Bi2Te3 (R-3m): calculated and measured properties

### Young's modulus
| source | value | notes |
|---|---|---|
| DFT-PBEsol | 53 GPa | calculated |
| MACE-MPA-0+D3(BJ) (machine-learned potential) | 47.61 GPa | calculated |
| DFT (LDA) | 65.15 GPa | calculated |
| GFN1-xTB (tight binding) | 50.65 GPa | calculated |
| SevenNet-l3i5+D3(BJ) (machine-learned potential) | 42.23 GPa | calculated |
| PET-MAD-S 1.6+D3(BJ) (machine-learned potential) | 39.79 GPa | calculated |
| revPBE+D3(BJ) | 66.25 GPa | calculated |
| PET-OMat-S+D3(BJ) (machine-learned potential) | 46.5 GPa | calculated |
| r²SCAN+D4 | 43.22 GPa | calculated |
| PBE+D3(BJ) | 58.54 GPa | calculated |
| expt. | 32 GPa | - |

### Lattice constant a
| source | value | notes |
|---|---|---|
| PBE+D3(BJ) | 4.386 Å | calculated |
| DFT-r2SCAN | 4.437 Å | calculated |
| expt. | 4.383 Å | 293 K, maximum-melting composition, slightly Bi-rich |
| expt. | 4.389 Å | rhombohedral layered, single crystal, hexagonal setting, X-ray diffraction |
| expt. | 4.38 Å | - |

### Electronic dielectric constant
| source | value | notes |
|---|---|---|
| DFT-PBE | 24.17 | calculated |
| expt. | 50 | along c |

### Electron mass
| source | value | notes |
|---|---|---|
| GLLB-SC | 0.111 m_e | calculated |
| r²SCAN+rVV10 | 0.121 m_e | calculated |
| r²SCAN+D4 | 0.126 m_e | calculated |
| revPBE+D3(BJ) | 0.096 m_e | calculated |
| HSE06 with spin-orbit coupling where it matters, over all directions | 0.12 m_e | calculated |
| r²SCAN+D3(BJ) | 0.109 m_e | calculated |
| expt. | 0.58 m_e | tetradymite, density-of-states |

### Density
| source | value | notes |
|---|---|---|
| DFT-PBEsol | 7.9 g/cm³ | calculated |
| DFT-PBE | 7.2 g/cm³ | calculated |
| PBE+D3(BJ) | 7.91 g/cm³ | calculated |
| DFT-r2SCAN | 7.904 g/cm³ | calculated |
| r²SCAN+rVV10 | 6.98 g/cm³ | calculated |
| PBE+D3 | 7.89 g/cm³ | calculated |
| HSE06+D3 | 8.21 g/cm³ | calculated |
| expt. | 7.815 g/cm³ | tellurobismuthite |

### Highest zone-center phonon (calculated without LO-TO splitting)
| source | value | notes |
|---|---|---|
| PBE+D4 | 142.3 cm⁻¹ | calculated |
| rev-vdW-DF2 | 138.4 cm⁻¹ | calculated |
| PET-OMat-S+D3(BJ) (machine-learned potential) | 144.8 cm⁻¹ | calculated |
| MACE-MPA-0+D3(BJ) (machine-learned potential) | 156 cm⁻¹ | calculated |
| DFT-PBE | 137 cm⁻¹ | calculated |
| GFN1-xTB (tight binding) | 175.6 cm⁻¹ | calculated |
| PET-OMAD-S+D3(BJ) (machine-learned potential) | 137.7 cm⁻¹ | calculated |
| PBE+D3(BJ) | 140.8 cm⁻¹ | calculated |
| PBE+D3 | 140.4 cm⁻¹ | calculated |
| DFT (LDA) | 141.1 cm⁻¹ | calculated |
| expt. | 134 cm⁻¹ | tetradymite, Raman spectroscopy |

### Shear modulus
| source | value | notes |
|---|---|---|
| PET-MAD-S 1.6+D3(BJ) (machine-learned potential) | 15.73 GPa | calculated |
| GFN1-xTB (tight binding) | 18.53 GPa | calculated |
| revPBE+D3(BJ) | 26.86 GPa | calculated |
| r²SCAN+D4 | 17.43 GPa | calculated |
| DFT-PBEsol | 21 GPa | calculated |
| PBE+D3(BJ) | 23.5 GPa | calculated |
| PET-OMat-S+D3(BJ) (machine-learned potential) | 17.72 GPa | calculated |
| MACE-MPA-0+D3(BJ) (machine-learned potential) | 18.29 GPa | calculated |
| SevenNet-l3i5+D3(BJ) (machine-learned potential) | 16.18 GPa | calculated |
| DFT (LDA) | 25.93 GPa | calculated |
| expt. | 18 GPa | polycrystal, 300 K, resonant ultrasound |

### Static dielectric constant
| source | value | notes |
|---|---|---|
| DFT-PBE | 70 | calculated |
| expt. | 290 | single crystal, in the basal plane, 15 K, far-infrared reflectivity |
| expt. | 360 | in the basal plane, 298 K, free-carrier (Drude) part separated, infrared reflectance oscillator fit |
| expt. | 75 | along c |

### Volume
| source | value | notes |
|---|---|---|
| DFT-r2SCAN | 33.62 Å³/atom | calculated |
| rev-vdW-DF2 | 34.74 Å³/atom | calculated |
| PET-OMAD-S (machine-learned potential) | 32.26 Å³/atom | calculated |
| DFT-PBE | 36.91 Å³/atom | calculated |
| r²SCAN+D3(BJ)-ATM+SOC | 34.97 Å³/atom | calculated |
| PET-OMat-S+D3(BJ) (machine-learned potential) | 33.84 Å³/atom | calculated |
| PBE+D4 | 33.6 Å³/atom | calculated |
| DFT-PBEsol | 32.3 Å³/atom | calculated |
| r²SCAN+rVV10 | 35.11 Å³/atom | calculated |
| optB88-vdW | 35.57 Å³/atom | calculated |
| PBE+D3 | 34.48 Å³/atom | calculated |
| DFT (LDA) | 33.15 Å³/atom | calculated |
| PET-OMAD-S+D3(BJ) (machine-learned potential) | 31.55 Å³/atom | calculated |
| SevenNet-0+D3(BJ) (machine-learned potential) | 33.49 Å³/atom | calculated |
| expt. | 33.95 Å³/atom | diffraction |
| expt. | 33.87 Å³/atom | diffraction |

### Lattice constant c
| source | value | notes |
|---|---|---|
| PBE+D3(BJ) | 30.25 Å | calculated |
| DFT-r2SCAN | 29.57 Å | calculated |
| expt. | 30.5 Å | rhombohedral |
| expt. | 30.45 Å | tetradymite, 298 K |